First-principles data

lithium zinc phosphide (F-43m) (+2.25% strain applied along the [110] axis) was studied in PET-MAD-S 1.6 (machine-learned potential), where its mean atomic volume equals 15.8 Å³/atom. As measured, unstrained LiZnP (F-43m) has a volume of 16.08 Å³/atom (diffraction).
Y2InGaO6 (P-6m2) (+1% equibiaxial strain in (10-10)) was studied in GGA-PBEsol, where its mean atomic volume equals 13.3 Å³/atom.
InGa3AlN5 (Cm) (uniaxial [100] strain of +3%, laterally clamped) was studied in GGA-PBE (remark: doubtful), where its orientationally averaged effective hole mass (harmonic average) equals 0.350 m_0.
Within HSE03, a 2D form of GeSSe (in the PtSSe lattice) (remark: doubtful) is found to have an ionization potential (IP) of 6.77 eV.
Within r2SCAN+rVV10, Mg2Pb3S4Se (Imm2) (remark: doubtful: it includes the strain energy of another functional's geometry) is found to have a formation enthalpy of -1.02 eV per atom.
Within r²SCAN, ordered CsI0.5Br0.5 (R-3m) is found to have a mean atomic volume of 53.7 Å³/atom.
hcp Ru (P63/mmc) (-3.6% biaxial strain in the (11-20) plane) was studied in EAM (force field), where its mean atomic volume equals 13.3 Å³/atom. Experimentally, unstrained Ru (P63/mmc) has a volume of 13.55 Å³/atom (diffraction).
Within GGA-PBE, cubic BaFeO3 (Pm-3m) (no spin) is found to have a mean atomic volume of 11.9 Å³/atom. Measurements on BaFeO3 (R3m) find a volume of 13.08 Å³/atom (293 K, diffraction).
Within GGA-PBEsol, CO2 (P3221) (at 7.5 GPa) is found to have a ΔV/V0 of -3.575 %.
ordered In0.5Ga0.5N (P3m1) ((0001) biaxial strain, ε∥ = +2%, ε⊥ = 0) was studied in PET-OMat-S (machine-learned potential), where its lowest ω_opt(Γ) (< 0 if imaginary) equals 111.4 1/cm.
Within GGA-PBE, Zn5Se2Te3 (R3m) (-2% biaxial strain in the (10-10) plane) is found to have an electron band mass of 0.09 m_0.
SrPbSn2O6 (P4/mmm) was studied in r²SCAN (remark: doubtful), where its average nearest-neighbor distance ⟨dNN⟩ equals 2.199 Å and its lattice constant c equals 8.137 Å.